Hf3O8Zr (P-4m2), neutral Zr(i), 48-atom cell, chemical potentials of the pure elements; PBE (remark: doubtful: it includes the strain energy of another functional's geometry); ΔE_f: 4.12 eV
Ir2O8TiW (Immm); r2SCAN; formation energy per atom: -1.84 eV/atom
Al3Ga2InP6 (Cm); GFN1-xTB (tight binding); average volume per atom: 22.4 Å3/atom
4H-silicon carbide, (10-10)-oriented surface, 8.0-Å-thick slab passivated with hydrogen; PBE; slab thickness between the outermost non-H nuclei: 7.135 Å; shortest distance between non-H atoms: 1.887 Å
W3MoSi8 (Cmmm); PBE; length of lattice vector a: 4.563 Å; b lattice parameter: 7.869 Å; cell length c: 9.124 Å; crystallographic density D_x: 8.841 g/cm^3; average distance from each atom to its closest neighbor: 2.609 Å; shortest interatomic distance: 2.600 Å
CoFe2Pt (Cmcm), (001)-oriented surface, 6.1 Å thin film; r2SCAN; WF: 4.84 eV
chalcopyrite copper gallium diselenide (I-42d), (110)-oriented surface, 4.0 Å thin film; PBE; surface energy per unit area: 0.26 J/m²
delafossite CuScO2 (R-3m), neutral H interstitial, 28-atom cell; HSE06; computed HOMO-LUMO gap: 1.477 eV; net magnetic moment of the simulation cell (spin only): 1 Bohr magnetons; highest spin moment of any atom: 0.217 Bohr magnetons
PtCu5 (P-3m1), Fe substituting for Cu (site 3 of 3), 5% Fe; PBEsol; density of states N(E) averaged over approximately E_F ± 0.4 eV: 0.466 states/eV per atom; DOS spin polarization near E_F: -28.38 %; net magnetic moment of the simulation cell (spin only): 3.122 Bohr magnetons; highest spin moment of any atom: 2.764 Bohr magnetons
α-germanium selenide, two-dimensional (2D) nanosheet, N = 4 layers; r2SCAN; CBM depth below vacuum: 3.71 eV [observed: GeSe (Pnma): electron affinity 4.27 eV (ionisation energy less the band gap)]
AlNW2 (P63/mmc), (10-10)-oriented surface, 9.8 Å thin film; PBE; WF: 4.43 eV
LiIn (Pm-3m), neutral Li-on-In antisite, 32-atom cell, In-rich; LDA; ΔE_f: 0.83 eV
rock-salt AgCl (Fm-3m), (001) surface, 8.2 Å film; HSE03; computed band gap E_g: 2.30 eV [observed: bulk AgCl (Fm-3m): band gap 3.2 eV (indirect)]
Ca2Mg4AsBi3 (P3m1), neutral Mg-on-Ca antisite (6-fold site), 30-atom cell; PBEsol; computed largest gap near E_F: 0.294 eV; computed HOMO-LUMO gap: 0.294 eV
ZnPtAs2 (R3m), (11-20) surface, 4.0 Å film; PBE; IP: 4.88 eV
SiSn (P-6m2), (0001)-oriented surface, 21.1-Å-thick slab passivated with hydrogen; HSE06; IP: 4.68 eV
MgO2Zn (P3m1), Ga(Zn) (site 3 of 3), 16.7% Ga-doped; LDA (remark: doubtful); net magnetic moment of the simulation cell (spin only): 0.205 Bohr magnetons; highest spin moment of any atom: 0.052 Bohr magnetons
In4GaAs5 (R3m); MACE-MPA-0+D3(BJ) (machine-learned potential); formation energy per atom: -0.19 eV/atom
Bi2InSbTe6, two-dimensional (2D) nanosheet; PBEsol (remark: doubtful); CBM depth below vacuum: 4.95 eV
TaNbRu2 (P4/mmm), (110) surface, 10.7 Å film; rVV10 (remark: doubtful: it includes the strain energy of another functional's geometry); surface energy per unit area: 2.54 J/m²
Ge5SiC2 (P3m1), As substituting for Ge (next to 3 Ge and 1 Si), 1 in 20; GFN1-xTB (tight binding); density of states N(E) averaged over approximately E_F ± 0.4 eV: 0.117 states/eV per atom
rhombohedral aluminum carbide, neutral C(i), 28-atom cell, C-rich growth conditions; PET-OMat-S (machine-learned potential); ΔE_f: 3.28 eV
wurtzite InN (P63mc); HSE06; computed lowest direct band-gap energy E_dir: 0.563 eV [observed: band gap 0.7 eV (photoluminescence)]
Al3As5Ga3Sb (P3m1), neutral V(Al) (site 2 of 3), supercell of 36 atoms; PBE; average nearest-neighbor outward relaxation at the defect site: -0.204 Å; maximum host-atom displacement: 0.340 Å